Calculated properties

At the HSE level, orthorhombic ordered Hf0.5Ti1.5N (Imma) shows a calculated Eg of 0.00 eV.

At the r2SCAN+rVV10 level, orthorhombic ordered Hf0.75Ti0.25N (Pmm2) shows a density of states within about 0.2 eV of the Fermi energy of 0.282 states/eV per atom.

According to r2SCAN+SOC, tetragonal Zr3ScCd4 (I4mm) has a cell volume per atom of 22.0 Å³ per atom.

According to rVV10, orthorhombic TaZr3 (Pmm2) (remark: doubtful: it includes the strain energy of another functional's geometry) has an E_f of 0.15 eV/atom.

According to HSE, tetragonal HfAsP (P4/nmm) has a density of states within about 0.2 eV of the Fermi energy of 0.290 states/eV per atom.

According to GGA-PBEsol, tetragonal ScMnRh2 (P4/mmm) has a density of states within about 0.4 eV of the Fermi energy of 0.504 states/eV per atom, a spin polarization ratio near the Fermi energy of 45.65 % and a largest local magnetic moment (spin contribution) of 3.662 Bohr magnetons.

At the WC level, Ga6ScAlO12 (R-3) (remark: doubtful: it includes the strain energy of another functional's geometry) shows an E_mix (ref. Ga3ScO6 and Ga3AlO6, both R-3) of -5.153 meV per atom.

In the lab, TaS2 (trigonal) shows a density of 7.1 g/cm³ (powder, pyknometric). According to r2SCAN+D3(BJ), TaS2 (R-3m) has a lattice constant a of 3.362 angstrom, a unit-cell edge length c of 18.13 angstrom, a theoretical density of 6.879 g/cm³, an average nearest-neighbor distance of 2.464 angstrom, a minimum first-shell distance around S of 2.464 angstrom and a first-shell S bond distance (max.) of 2.464 angstrom.

According to SCAN, tetragonal Ti2Nb2Ru (I4/mmm) has a density of states within about 0.2 eV of the Fermi energy of 1.017 states/eV per atom.

At the HSE level, orthorhombic NiGe (ε_[010] = +3%, uniaxial) shows a calculated Eg of 0.00 eV.

At the LDA level, delta1-MoN shows a density of states within about 0.4 eV of the Fermi energy of 0.521 states/eV per atom.

Measurements on HgSe (sphalerite, F-43m) find a formation enthalpy of -58.6 kJ/mol. According to PET-MAD-S 1.6 (machine-learned potential), HgSe (P42/mnm) has an E_f of -0.22 eV/atom.

At the TASK level, monoclinic TlK2InCl4 (P2/m) (remark: doubtful) shows an electron effective mass of 1.16 mₑ.

At the r2SCAN+D4 level, GaBAsSb (P3m1) shows an E_f of 0.16 eV/atom.

Experiment gives BaZn2As2 (Pnma) a volume of 23.19 Å³/atom (diffraction). At the r²SCAN level, tetragonal BaZn2As2 (P4/mmm) shows a cell volume per atom of 22.5 Å³ per atom.

According to HISS, cubic La3CoSb (Pm-3m) (remark: without LO-TO splitting) has a highest optical phonon frequency at Γ of 128 1/cm.

At the AM05 level, tetragonal AgInGeSe4 (I-4) (ε_[001] = +1%, uniaxial) shows a cell volume per atom of 26.3 Å³ per atom.

At the PET-MAD-S 1.6+D3(BJ) (machine-learned potential) level, tetragonal Mg2PbSiSb4 (I-4) (biaxial ε∥ = +0.8%, (001) plane) shows a total energy per atom referenced to zero strain of 0.637 meV per atom and an avg. in-plane stress (+ = tension) of 0.388 GPa.

At the PBEsol+D3 level, cubic Ca2AuGa (Fm-3m) (remark: without LO-TO splitting) shows a highest optical phonon frequency at Γ of 205 1/cm.

According to TM, rhombohedral Cd2HgZnS4 (R3m) has a calculated smallest direct gap of 0.751 eV.

According to GGA-PBEsol, monoclinic InGa3AsN3 (Pm) has a calculated Eg of 0.00 eV.

According to HSE12, HfZrSe2Te2 (P-3m1) (+0.5% biaxial strain in the (0001) plane) has a calculated Eg of 0.00 eV.

At the LDA level, Zr4CdGa (I422) (-2% uniaxial strain along [110]) shows a density of states within about 0.2 eV of the Fermi energy of 1.250 states/eV per atom.

At the GGA-PBEsol level, orthorhombic AgAl5 (Pmmm) shows a ΘD (elastic) of 324.6 K.

According to rVV10, trigonal WTiSe3Te (P3m1) has a lattice constant a of 3.462 angstrom, a unit-cell edge length c of 26.79 angstrom, a theoretical density of 7.120 g/cm³, an average nearest-neighbor distance of 2.639 angstrom, a minimum first-shell distance around Te of 2.776 angstrom and a first-shell Te bond distance (max.) of 2.782 angstrom.

According to rev-vdW-DF2, hexagonal LaYCu2O4 (P-6m2) (superlattice with 2/2 periodicity) (remark: doubtful) has a harmonic mean of the directional hole effective masses of 2.515 mₑ.

According to B3LYP+SOC, tetragonal BeHgZn2S4 (I-42m) has a calculated Eg of 2.96 eV.

According to GGA-PBEsol, tetragonal LiIn4F5 (I4/m) (remark: doubtful) has an average high-frequency dielectric constant of 7.598 and a polarization-averaged long-wavelength refractive index of 2.756.

Experimentally, unstrained MgTe (P63mc) has a volume of 33.00 Å³/atom (diffraction). At the LDA level, MgTe (F-43m) (-3% biaxial strain in the (111) plane) shows a cell volume per atom of 31.9 Å³ per atom.

According to r²SCAN, NiPt2Cu (Pmmm) (remark: without LO-TO splitting) has a highest optical phonon frequency at Γ of 234 1/cm.

At the HSE level, triclinic Au2Hg2Sc2TeS5 (P1) shows a cell volume per atom of 26.6 Å³ per atom.

According to BEEF-vdW, RbZn5 (P6/mmm) has a density of states within about 0.2 eV of the Fermi energy of 0.428 states/eV per atom.